{"compound": "TaCuRb2S4", "space_group": "Fddd", "method": "HSEsol", "computed least direct gap [eV]": 3.57, "computed band gap with spin-orbit coupling [eV]": 3.39, "density [g/cm³]": 4.05, "energy above competing phases [meV/atom]": -12}
{"compound": "CsSnCl3", "space_group": "R3c", "experimental value": "CsSnCl3 (Pm-3m): optical gap = 2.83 eV (at room temperature, by diffuse reflectance, on a powder)", "method": "HSE06 hybrid DFT", "computed least direct gap [eV]": 3.46}
{"compound": "Ti5Se4S2Cl8", "space_group": "P3", "method": "HSE06 hybrid DFT", "computed least direct gap [eV]": 0.77}
{"compound": "Sc3Li3C2Cl4", "space_group": "P-3m1", "method": "HSE06 hybrid DFT", "computed least direct gap [eV]": 1.54}
{"compound": "NaMn4HO4", "space_group": "I-4", "method": "HSE06 hybrid DFT", "computed least direct gap [eV]": 3.48, "density [g/cm³]": 3.84}
{"compound": "LiSbO3", "space_group": "R-3", "method": "HSE06 hybrid DFT", "computed least direct gap [eV]": 4.76}
{"compound": "KMn2AsS", "space_group": "I4mm", "method": "r²SCAN+rVV10", "computed least direct gap [eV]": 1.17}
{"compound": "In2SrS4", "space_group": "Cmcm", "method": "r²SCAN+rVV10", "computed least direct gap [eV]": 1.42}
{"compound": "AgTe2I", "space_group": "C2", "method": "HSE06 hybrid DFT", "computed least direct gap [eV]": 1.43}
{"compound": "B14Se2S3", "space_group": "Cm", "method": "HSE06 hybrid DFT", "computed least direct gap [eV]": 3.50}
{"compound": "Ca4P2O", "space_group": "I4/mmm", "method": "r²SCANh", "computed least direct gap [eV]": 2.39, "density [g/cm³]": 2.62, "energy above competing phases [meV/atom]": -35}
{"compound": "CuLi5Se3", "space_group": "I-4m2", "method": "r²SCANh", "computed least direct gap [eV]": 3.07, "density [g/cm³]": 3.59, "energy above competing phases [meV/atom]": 9}
{"compound": "Pd2La2O5", "space_group": "P42/m", "method": "DFT (PBE)", "computed least direct gap [eV]": 1.28}
{"compound": "As2Se2S", "space_group": "Cm", "method": "HSE06+D3", "computed least direct gap [eV]": 0.97, "density [g/cm³]": 4.84, "energy above competing phases [meV/atom]": 48}
{"compound": "InScCa2Se4", "space_group": "Cmmm", "method": "HSE06 hybrid DFT", "computed least direct gap [eV]": 1.45}
{"compound": "AlLi2BS4", "space_group": "P21", "method": "DFT (PBE)", "computed least direct gap [eV]": 3.71}